{"formula": "InGa2AlSb2As2", "sg": "Cm", "xc": "HSE06", "V/N [A^3/atom]": 27.2}
{"formula": "NiRuLaCa", "sg": "Amm2, no. 38", "xc": "LDA", "V/N [A^3/atom]": 21.4}
{"formula": "RuSrBa2O6", "sg": "I4/m, no. 87", "xc": "r2SCAN", "remark": "not the ground state", "V/N [A^3/atom]": 15.5}
{"formula": "Zn2AgV", "sg": "P4/mmm, no. 123", "xc": "HISS+SOC", "V/N [A^3/atom]": 14.8}
{"formula": "Sc2GaC", "sg": "P63/mmc", "xc": "HSEsol", "V/N [A^3/atom]": 16.9}
{"formula": "SrZrO3", "sg": "Pnma", "measured": "volume = 13.79 Å³/atom (diffraction)", "xc": "r²SCAN+D3(BJ)", "V/N [A^3/atom]": 13.8}
{"formula": "Ag2Sr2AsPO8", "sg": "Amm2, no. 38", "xc": "MACE-MPA-0 (machine-learned potential)", "V/N [A^3/atom]": 15.3}
{"formula": "InNb2C MAX phase", "sg": "P6_3/mmc, no. 194", "xc": "MS-PBEl", "V/N [A^3/atom]": 15.7}
{"formula": "NbGaO4", "sg": "Pnc2, no. 30", "measured": "NbGaO4 (C2): volume = 12.59 Å³/atom (diffraction)", "xc": "r²SCAN+rVV10", "V/N [A^3/atom]": 10.6}
{"formula": "Al3P2As", "sg": "I-4m2", "xc": "HSE06", "V/N [A^3/atom]": 21.2}
{"formula": "Mn2CaP2", "sg": "P2_1/m, no. 11", "xc": "HSE06", "remark": "doubtful: it relaxed to a cell whose proportions differ from the given one's by over 8%", "V/N [A^3/atom]": 20.6}
{"formula": "Cs2MnF5", "sg": "P4/mmm", "xc": "MACE-MPA-0+D3(BJ) (machine-learned potential)", "V/N [A^3/atom]": 23.6}